Calculated properties

According to DFT-PBE, As replacing Si in cubic SiV$_3$ (12.5% As) (remark: doubtful) has a density of states N(E) averaged over approximately E$_F$ ± 0.4 eV of 1.117 states/eV per atom.
At the SevenNet-l3i5 (machine-learned potential) level, a (001)-oriented surface of scheelite GeHfO$_4$ (5.2 Å film) shows a surface energy per unit area of 0.87 J m-2.
According to DFT-r2SCAN, a (010)-oriented surface of ordered Cd$_{0.5}$Zn$_{0.5}$O in Cm (5.1 Å film) has an E$_{vac}$ − E$_{CBM}$ of 4.55 eV.
According to PET-OMAD-S+D3(BJ) (machine-learned potential), an atomically thin sheet of ordered Mo$_{0.75}$W$_{0.25}$S$_2$ has a formation energy of -0.92 eV per atom.
At the DFT-r2SCAN level, ordered Hf$_{0.5}$Zr$_{2.5}$N$_2$ in Pm shows a theoretical density of 7.948 g/cm3, a mean distance to the closest neighbouring atom of 2.282 Å, an a-axis length of 5.637 Å, a lattice parameter b of 3.256 Å, a c of 8.082 Å and an angle β between the conventional lattice vectors a and c of 103.4 degrees.
At the DFT-PBEsol level, a neutral H interstitial in NW in P$\bar{3}$m1 (36-atom cell) shows a density of states N(E) averaged over approximately E$_F$ ± 0.4 eV of 0.406 states/eV per atom.
At the DFT-r2SCAN level, a (11$\bar{2}$0)-oriented surface of ordered Ga$_{0.5}$Al$_{0.5}$As$_{0.5}$Sb$_{0.5}$ in R3m (4.2 Å film) shows an E$_{vac}$ − E$_{CBM}$ of 3.64 eV.
At the DFT-r2SCAN level, a sheet of Ti2WSe3Te3 shows a density of states N(E) averaged over approximately E$_F$ ± 0.4 eV of 0.618 states/eV per atom and an in-plane ⟨Y$_{2D}$⟩ of 64.69 N/m.
At the r²SCAN+rVV10 level, a (100)-oriented surface of TiW$_2$ in Fmmm (7.9 Å film) shows a density of states N(E) averaged over approximately E$_F$ ± 0.2 eV of 0.854 states/eV per atom.
At the rev-vdW-DF2 level, Br replacing Se (site 2 of 2) in ordered MoS$_{0.5}$SeTe$_{0.5}$ in P3m1 (12.5% Br) shows a computed ε(lowest unoccupied) − ε(highest occupied) of 0.000 eV.
At the DFT-PBEsol level, the (010) surface of CoNiSi2 in Pmc21 (11.5 Å film) shows a density of states N(E) averaged over approximately E$_F$ ± 0.2 eV of 0.501 states/eV per atom.
According to DFT-PBEsol, GeHf$_2$N$_2$O$_3$ in Cmc2$_1$ has a mean interatomic distance between germanium and its 6 nearest neighbouring atoms of 2.079 Å.
Experiment gives SZn (4-layer polytype, P63mc) a volume of 19.81 Å³/atom (diffraction). At the Stillinger-Weber (force field) level, 9R-SZn shows an average volume per atom of 19.7 Å^3/atom.
At the HSE06@PBE level, a neutral Ge vacancy in GeC3 in P-4m2 (32-atom cell) shows a computed largest E$_g$ near the Fermi energy of 2.215 eV and a computed ε(lowest unoccupied) − ε(highest occupied) of 2.215 eV.
According to DFT-r2SCAN, a (110)-oriented surface of Hf$_5$Sr in P2/m (11.1 Å film) has a mean distance to the closest neighbouring atom of 2.957 Å, a film thickness measured between the outermost atomic centers of 10.89 Å and a minimum distance between any two atoms of 2.752 Å.
Experiment gives AlCu (C2/m) a volume of 14.03 Å³/atom (diffraction). At the DFT-PBE level, AlCu in Pmmn shows an average volume per atom of 13.8 Å^3/atom.
According to SCAN, C replacing N in MoN$_2$Ta in P$\bar{3}$m1 (25% C) has a density of states N(E) averaged over approximately E$_F$ ± 0.4 eV of 0.304 states/eV per atom.
At the DFT (LDA) level, a sheet of ScSbSe2Te in R3m (1 layer) shows a cleavage energy E$_{cl}$ of 0.35 J m-2.
At the B3LYP level, ordered Si$_{0.75}$Ge$_{0.25}$ in P$\bar{4}$m2 shows a computed band-gap energy of 1.60 eV.
At the DFT-PBEsol level, a (11$\bar{2}$0)-oriented surface of CoNi in R$\bar{3}$m (7.3 Å film) shows a WF of 4.50 eV.
According to DFT-PBEsol, Ga3AlInAsSb4 in Cm has an enthalpy of mixing ΔH$_{mix}$ from the Cm end members Ga$_3$Al$_2$AsSb$_4$ and Ga$_3$In$_2$AsSb$_4$ of -0.233 meV atom⁻¹.
At the PET-OMat-S (machine-learned potential) level, a (11$\bar{2}$0)-oriented surface of AlAs$_3$Ga$_2$ in P3m1 (4.0 Å film) shows a surface energy per unit area of 0.49 J m-2.
As measured, NbSe2 (P63/mmc) has a work function of 5.9 eV. According to PBE+D3(BJ), an atomically thin sheet of 1T-NbSe$_2$ in P$\bar{3}$m1 (2 layers) has a WF of 4.99 eV.
According to DFT-PBEsol, Bi replacing Si in β-N$_4$Si$_3$ in P6$_3$/m (1 in 12) (remark: doubtful) has a net spin magnetic moment per cell of 0.499 μ_B and a maximum site-projected spin moment of 0.093 μ_B.